Computed values

Formula  Symmetry  Method  Volume [Å³/atom]  lab value
AgCuO4  Imma  DFT-PBEsol  12.7  -
VTa5C6  No. 12  PET-MAD-S 1.6 (machine-learned potential)  10.8  -
ordered Mg0.6Zn0.4O  No. 12  DFT-PBEsol  9.5  -
Al2B2P3N  No. 187  rVV10  18.9  -
NiPtGeSi  No. 26  DFT-r2SCAN  14.1  -
cubic perovskite calcium stannate  -  DFT-PBE  13.4  volume = 12.28 Å³/atom (diffraction)
IrTiSi2  No. 26  DFT-PBE  14.4  -
ordered Al0.4In0.6P0.6Sb0.4  No. 8  DFT-PBE  27.9  -
AuRbBr3  No. 12  SevenNet-0+D3(BJ) (machine-learned potential)  32.7  volume = 33.93 Å³/atom (diffraction)
ordered Na0.75Li0.25H  No. 221  PBEsol+D3(BJ)  11.6  -
rutile WO2  P42/mnm  DFT-PBEsol  10.9  WO2 (P21/c): volume = 11.09 Å³/atom (diffraction)
Si3C  No. 160  MACE-MPA-0 (machine-learned potential)  14.7  -
SnGeSb2Te5  No. 8  DFT-r2SCAN  33.0  -
ordered CdTe0.75S0.25  No. 215  DFT-PBE  34.0  -
YNbO4  F222  DFT-PBE  14.9  YNbO4 (C2/c): volume = 12.36 Å³/atom (diffraction)
WTiC  No. 156  PET-MAD-S 1.6 (machine-learned potential)  12.4  -
Ga3As2Bi  I-4m2  DFT-PBE  26.8  -
L12 La3In  Pm-3m  SevenNet-0 (machine-learned potential)  32.7  volume = 32.88 Å³/atom (diffraction)
HfSn3O8  Immm  DFT-PBE  12.7  -
ordered AlIn0.5Ga0.5O3  No. 146  DFT-PBEsol  9.7  -
ordered Sn0.25Ge0.75Se0.5Te0.5  No. 6  SevenNet-l3i5 (machine-learned potential)  27.5  -
Ni2HfSb  No. 194  PET-OMat-S (machine-learned potential)  15.9  -
ordered Sc0.25In0.75N  No. 221  PET-MAD-S 1.6 (machine-learned potential)  12.3  -
A-type gadolinium oxide  -  SevenNet-0+D3(BJ) (machine-learned potential)  14.1  Gd2O3 (Ia-3): volume = 15.70 Å³/atom (diffraction)
L21 InCu2Sc  -  DFT-PBEsol  15.8  volume = 16.09 Å³/atom (diffraction)
K2NiF4-type barium orthostannate  -  DFT-PBE  16.9  volume = 16.17 Å³/atom (diffraction)
ZrTiGe2Si2  F222  DFT-PBEsol  15.8  -
TaTiN  No. 65  DFT-PBE  13.0  -
ordered Sn0.5Ge0.5  No. 156  DFT-PBEsol  28.8  -
TeMoO6  No. 99  PET-OMAD-S (machine-learned potential)  14.3  -
NiAsSe  No. 198  DFT-PBE  16.9  volume = 16.66 Å³/atom (diffraction)
TaTi  Pm-3m  MACE-MPA-0 (machine-learned potential)  17.4  -